compound  symmetry  case  theory  result  lab value
TiEuN2  Pmmn  -  r2SCAN  magnetic moment 1.74 μB/atom  -
V4ZrN5  R-3m  -  PBE  magnetic moment 0.00 μB/atom  -
CoScC2  P4/nmm  -  PBE  density 5.23 g/cm³; energy above competing phases -6 meV/atom; cohesive energy 6.54 eV/atom; states at Fermi level 0.14 per eV per atom  -
NdMnReO6  Pna21  -  r2SCAN+U  density 7.11 g/cm³; energy above competing phases -28 meV/atom  -
AgMnLi2P2  P-4m2  -  r2SCAN  formation energy -0.51 eV/atom  -
YbIBr  P3m1  -  HSE06  calculated band gap 3.16 eV  -
bridgmanite (MgSiO3)  Pnma  -  diffusion Monte Carlo on cohesion (with LDA's fixed nodes, against r2SCAN)  correction by diffusion Monte Carlo to the cohesive energy -0.01 eV per atom  -
cupric selenate  Cmcm  -  r2SCAN  density 4.74 g/cm³; energy above competing phases 17 meV/atom; cohesive energy 3.64 eV/atom  -
Ba3Fe2O5Br2  I213  -  r2SCAN+rVV10  largest atomic moment 3.53 μB; magnetisation 0.00 T; lead of parallel spins over the best other order -232 meV per magnetic atom  -
FeMnW  Imma  -  r2SCAN  largest atomic moment 2.56 μB; magnetisation 0.00 T; size of the spin polarisation at Fermi level 0.0 %; lead of parallel spins over the best other order -46 meV per magnetic atom  -
MgAl2H8  P1  -  HSE06  calculated band gap 3.95 eV  -
Li2Ag2O3  I-4m2  -  r2SCAN  magnetic moment 0.00 μB/atom  -
ThCs2Cl6  Fm-3m  -  HSE06 with spin-orbit coupling  calculated band gap 6.31 eV  -
Pd2OsReTi4  P4/mmm  -  PBE  density 10.50 g/cm³; energy above competing phases 22 meV/atom; cohesive energy 6.17 eV/atom; states at Fermi level 0.93 per eV per atom  -
hematite (diiron trioxide)  -  share: 12  HSE06 with 12% exact exchange  band gap by HSE06 with 12% exact exchange 1.92 eV  band gap = 2.0 eV (hematite (corundum type), literature experiment)
Ga5Rh4Ru  C2/m  -  r2SCAN  formation energy -0.69 eV/atom  -
Au7Pd2Na11  Cm  -  r2SCAN  density 7.28 g/cm³; cohesive energy 2.49 eV/atom; states at Fermi level 0.262 per eV per atom  -
Os3Ni4W  P-6m2  -  r2SCAN  volume 12.8 Å³/atom  -
Na2PtO3  C2/m  -  HSE06  calculated band gap 3.22 eV  -
ThOF2  P63/mmc  -  HSE06  calculated band gap 7.16 eV  -
MgBeTe2  Pna21  -  r2SCAN  density 4.31 g/cm³; energy above competing phases 37 meV/atom; cohesive energy 3.24 eV/atom  -
CsK2Cu3As2  R-3m  -  PBE  calculated least direct gap 1.25 eV  -
ilmenite-type magnesium metastannate  -  -  PBE0  calculated band gap 5.32 eV  MgSnO3 (phase not stated): optical gap = 3.38 eV (film, direct allowed, spray-deposited from 1:1 Mg:Sn solution, annealed at 500 C, Tauc plot)
MnOsSi  Pnma  -  r2SCAN  magnetisation μ0M in r2SCAN 0.00 T  -